Hg6STe5 [P3m1, no. 156], neutral point defect Te_Hg (site 3 of 6), 36-atom cell, from the pure elements by PBE+D3(BJ) (remark: doubtful: it includes the strain energy of another functional's geometry) -> defect formation energy 1.87 eV
karrooite (MgTi2O5) [Cmcm] by PBE -> volume 11.7 Å³/atom; vs expt.: volume = 11.37 Å³/atom (diffraction)
HfTaC2 [R-3m, no. 166], point defect W_Ta, 14.3% W by r2SCAN -> density of states within about 0.4 eV of the Fermi level 0.268 states/eV per atom
PbHfS3 [Pnma], (010) surface, 3.8 Å film by PBEsol -> ionization energy 6.56 eV
ZrSSe [P3m1, no. 156], neutral point defect S_Se, 27-atom cell, from the pure elements by LDA (remark: doubtful: it includes the strain energy of another functional's geometry) -> defect formation energy -0.49 eV
(11-20)-oriented In5P3AsSb surface [R3m, no. 160], 6.5 Å film by PBE -> electron affinity 4.41 eV
α-quartz GeO2 [P3121] by MACE-MPA-0 (machine-learned potential) -> volume 14.4 Å³/atom; vs expt.: volume = 13.54 Å³/atom (298 K, diffraction)
MgMn2Ir [Ama2], (100) surface, 9.0 Å film by PBE (remark: not the ground state) -> net moment 2.02 μB/atom
(11-20)-oriented rhombohedral NaNbO3 surface [R3c, no. 161], 10.8 Å film by PBE -> ionization energy 6.53 eV
(100)-oriented ordered Ge0.75Si0.25 surface [P-4m2, no. 115], 5.9 Å film, hydrogen-capped by PBEsol -> calculated band gap 1.37 eV
LiSr3IrO6 [R-3c] by PW91 (remark: doubtful: it includes the strain energy of another functional's geometry) -> energy of formation -2.21 eV/atom
FeB-type TiSi [Pnma], (001) surface, 5.0 Å film by PBEsol -> surface energy 2.64 J/m2
Ba3Mn2O8 [R-3m, no. 166], point defect Cr_Mn, 1 in 4 by PBEsol -> net spin moment of the cell 7 μB, largest spin moment on one atom 1.584 μB
GeSe, two-dimensional structure by PBE -> hole mass (harmonic mean over directions) 0.216 m_e
NbWS4, two-dimensional structure by PBE -> density of states within about 0.4 eV of the Fermi level 0.435 states/eV per atom
(010)-oriented CrSb2 surface [Pnnm, no. 58], 6.9 Å film by PBEsol (remark: not the ground state) -> net moment 1.19 μB/atom